First-principles data

Q: What does r2SCAN+SOC give for the (001) surface of Ti3W (space group Cmcm) (6.6 Å film)?
A: The surface energy is 2.21 J/m².

Task: estimate the r2SCAN meta-GGA result for neutral Vac_{Y} in La3Sb4Y (space group Cmmm) (32-atom cell).
Answer: mean outward shift of the defect site's first shell of neighbours 0.122 Å and largest shift of a host atom 0.146 Å

Task: estimate the DFT (PBEsol) result for Ir_{Co} (next to 4 Co, 4 Ru and 4 Ta) in Co3Ru3Ta2 (space group P-4m2) (1 in 12).
Answer: substitution energy -0.61 eV

Task: estimate the DFT (PBEsol) result for neutral Mg_{Zr} (12-fold site) in Bi2MgZr6 (space group P31m) (27-atom cell).
Answer: density of states within about 0.4 eV of the Fermi level 0.829 states/eV per atom

Q: What does HSE06 hybrid DFT give for neutral O_{i} in Al3Ga2P5 (space group I-4m2) (50-atom cell)?
A: The computed widest gap near the Fermi level is 2.312 eV and the computed gap between filled and empty levels is 2.312 eV.

Task: estimate the OFR2 result for As_{S} (next to 4 Bi) in Bi2S4Sr (space group Cmcm) (4.17% As).
Answer: net spin moment of the cell 1 μB and largest spin moment on one atom 0.342 μB

Task: estimate the MACE-MPA-0 (machine-learned potential) result for Pb2HfNbO6 (space group Fm-3m).
Answer: shear modulus (Hill average) 53.57 GPa, Young's modulus (Hill average) 144.8 GPa, elastic constant C11 285.7 GPa, elastic constant C12 101.4 GPa, elastic constant C44 36.65 GPa and highest zone-centre vibration of the computed cell 691.7 cm⁻¹

Q: What does DFT (PBEsol) give for Fe4Ni5Pd (space group Pmmm)?
A: The lowest optical phonon at the zone centre (negative if imaginary) is 58.95 cm⁻¹.

Q: What does PET-MAD-S 1.6 (machine-learned potential) give for a neutral Pd-on-Rh antisite (site 2 of 3) in Y4Rh3Pd (space group P4/mmm) (32-atom cell, from the pure elements)?
A: The formation energy is -0.11 eV.

Task: estimate the DFT (PBEsol) result for AlGePSr2 (space group P2_1/m).
Answer: bulk modulus 35 GPa

Q: What does OFR2 give for the (10-10) surface of ScTi2Zn6 (space group P6/mmm) (12.7 Å film)?
A: The density of states within about 0.2 eV of the Fermi level is 0.993 states/eV per atom.

Q: What does HSE06 hybrid DFT give for Al5Ni2RhRu2(110) (space group P4mm) (8.4 Å film)?
A: The density of states within about 0.2 eV of the Fermi level is 0.291 states/eV per atom.

Task: estimate the DFT (PBEsol) result for NZnZr2(100) (space group Cmcm) (4.9 Å film).
Answer: work function 3.35 eV

Task: estimate the TM result for In_{Sn} in Ir2LaSbSn (space group Cmme) (1 in 6).
Answer: density of states within about 0.4 eV of the Fermi level 0.631 states/eV per atom

Q: What does r2SCAN meta-GGA give for vanadium incorporated on the Mo sublattice in Al4CuMo (space group P4/mmm) (1 in 4)?
A: The substitution energy is -0.07 eV.

Q: What does r2SCAN+SOC give for InMgNi2 (space group P4/mmm)?
A: The density of states within about 0.4 eV of the Fermi level is 0.541 states/eV per atom.

Task: estimate the DFT-LDA result for As2S5 (arsenic pentasulfide) (space group C2/c).
Answer: computed widest gap near the Fermi level 1.210 eV and computed gap between filled and empty levels 1.210 eV
As measured, As2S5 (amorphous) has an optical gap of 2.2 eV (optical absorption edge).

Q: What does DFT (PBEsol) give for AgAuHf (space group P4/mmm)?
A: The formation energy is -0.35 eV per atom.

Q: What does r2SCAN meta-GGA give for Co3Ta (space group P6_3/mmc)?
A: The volume is 11.7 Å³ per atom.
In experiments on Co3Ta (Pm-3m), the volume is 12.36 Å³/atom (diffraction).

Q: What does r2SCAN meta-GGA give for NiRh8(110) (space group I4/mmm) (5.6 Å film)?
A: The density of states within about 0.2 eV of the Fermi level is 1.518 states/eV per atom.

Q: What does HSEsol give for a (010) film of CdNiF4 (about 10 Å thick ({110} on the underlying tetragonal axes))?
A: The computed band gap is 3.87 eV.

Q: What does HSE12s give for the (100) surface of Ti5In2Sb (space group I4/mmm) (4.1 Å film)?
A: The computed band gap is 0.00 eV.

Q: What does HSE06 hybrid DFT give for Li2MgSSiTe3 (space group Cm) (remark: doubtful)?
A: The hole mass (harmonic mean over directions) is 0.691 m_e.

Task: estimate the DFT (PBEsol) result for Hf_{Nb} in Fe9LaNb2 (space group C2/m) (1 in 6).
Answer: substitution energy -0.61 eV